TlPbI2Br (P21/m) by AM05 (remark: doubtful: it includes the strain energy of another functional's geometry) -> relative energy vs. the Pmmm polymorph -42.85 meV per atom
CaCu5-type ThNi5, (0001)-plane biaxial strain: +0.75% by DFT (PBEsol) -> volume 13.6 Å^3/atom; vs experiment: unstrained ThNi5 (P6/mmm): volume 14.02 Å³/atom (diffraction)
ordered LaCl1.5I1.5 (Amm2), -0.75% [100] uniaxial strain by HSEsol -> calculated min. direct gap 2.691 eV
CuZn2GaS4 (I-42m), [001] axis strained by +2%, remaining dimensions unchanged by DFT (PBEsol) (remark: without LO-TO splitting) -> highest Γ-point phonon frequency 343 cm⁻¹
Ga3InO6 (R3) by DFT (r2SCAN) -> ΔH_f -1.99 eV per atom
delafossite CuInO2 (R-3m) by DFT (PBE) (remark: doubtful) -> hole eff. mass (directional harmonic avg.) 3.173 m₀
La3V3Tl2C2 (P-4m2) by DFT (PBE) -> ΔH_f 0.11 eV per atom
Al4NbRu5 (P4/m), under +1.5% shear between [110] and [001] by DFT (LDA) -> mean density of states in a window of roughly ±0.2 eV centred on E_F 0.569 states/eV per atom
ordered Ga0.5In1.5O3 (R3) by SevenNet-0 (machine-learned potential) -> volume 12.4 Å^3/atom
Sn2Ge3SiN8 (C2/m), +1.6% [100] uniaxial strain by DFT (r2SCAN) -> calculated band gap E_g 1.41 eV
Bi2SSeTe (R3m) by PBE+D3(BJ) (remark: doubtful: the gap is so narrow that the bands may be inverted) -> m_e* 0.14 m₀
ordered Ge0.4Si0.6 (C2/m), (001)-plane biaxial strain: +2.4% by DFT (PBEsol) -> volume 21.8 Å^3/atom
Co2PBr (P-6m2), (0001)-plane biaxial strain: -0.5% by DFT (PBE) (remark: without LO-TO splitting) -> highest Γ-point phonon frequency 407 cm⁻¹
GeSi2N4 (Cc) by HSE06@PBE -> calculated band gap E_g 4.82 eV
Hf2ZrTiO8 (P-42m), -1.6% [100] uniaxial strain by DFT (PBE) -> volume 10.9 Å^3/atom
Sb4SSe2Te3 (Cm), (001)-plane biaxial strain: -2% by PBE+D3(BJ) -> volume 27.6 Å^3/atom
fluorite-type NiSi2 by PET-MAD-S 1.6 (machine-learned potential) -> lowest Γ-point phonon frequency excluding acoustic modes (imaginary reported as negative) 325.0 cm⁻¹
CrMn2Si (Fm-3m) by DFT (LDA) -> mean density of states in a window of roughly ±0.2 eV centred on E_F 0.859 states/eV per atom, average band velocity magnitude at E_F 2.295 10⁵ m/s
Hf3MoN2 (Amm2), +1.2% [001] uniaxial strain by PET-OMat-S (machine-learned potential) -> volume 14.7 Å^3/atom
YAuO2 (P63/mmc), (0001)-plane biaxial strain: +1.5% by MACE-MPA-0 (machine-learned potential) -> energy relative to the unstrained structure 4.570 meV per atom, average in-plane normal stress (+ tensile, − compressive) 2.836 GPa
LaScTa2Se8 (Cm) by DFT (r2SCAN) -> ΔH_f -1.19 eV per atom
Na6ZnCd2 (C2/m) by DFT (PBE) -> bulk modulus 17 GPa
YLu3Ni4Sb4 (P-43m), at 6 gigapascals by DFT (PBEsol) -> lowest Γ-point phonon frequency excluding acoustic modes (imaginary reported as negative) 91.75 cm⁻¹
PtPdCo2 (C2/m) by EAM (force field) (remark: without LO-TO splitting) -> highest Γ-point phonon frequency 262 cm⁻¹
Li2TaNbO6 (R-3), +1% biaxial strain in the (10-10) plane by MACE-MPA-0 (machine-learned potential) -> energy relative to the unstrained structure 2.060 meV per atom, average in-plane normal stress (+ tensile, − compressive) 2.975 GPa
Mo2GaC MAX phase, (11-20)-plane biaxial strain: -3.6% by DFT (r2SCAN) -> mean density of states in a window of roughly ±0.2 eV centred on E_F 0.537 states/eV per atom, energy relative to the unstrained structure 38.87 meV per atom, average in-plane normal stress (+ tensile, − compressive) -12.44 GPa
MgAlCH (P4/mmm), [110] axis strained by +1.5%, remaining dimensions unchanged by DFT (PBEsol) -> average distance from each atom to its closest neighbor 2.137 Å, minimum first-shell distance around Al 2.137 Å, maximum distance from Al to its first-shell neighbors 2.169 Å
CoNi3Si8 (Imma) by DFT (LDA) -> ΔH_f -0.54 eV per atom
ZnSnS2 (P4mm) by SCAN (remark: doubtful: it includes the strain energy of another functional's geometry) -> ΔH_f -0.34 eV per atom
alpha-LiAlO2 (R-3m), (11-20)-plane biaxial strain: +0.5% by PET-MAD-S 1.6 (machine-learned potential) -> volume 8.0 Å^3/atom; vs experiment: unstrained LiAlO2 (P41212): volume 10.52 Å³/atom (diffraction)
PbSrZr2O6 (Fm-3m) by MACE-MPA-0 (machine-learned potential) -> speed of sound (longitudinal, polycrystalline) 6.465 km/s, polycrystalline shear wave velocity 3.571 km/s, Debye temperature from elastic constants 482.0 K
PtNiGeSi (P21/m), under +2.25% shear between [001] and [010] by DFT (PBE) -> mean density of states in a window of roughly ±0.2 eV centred on E_F 0.372 states/eV per atom, energy relative to the unstrained structure 1.391 meV per atom, tangential stress 1.323 GPa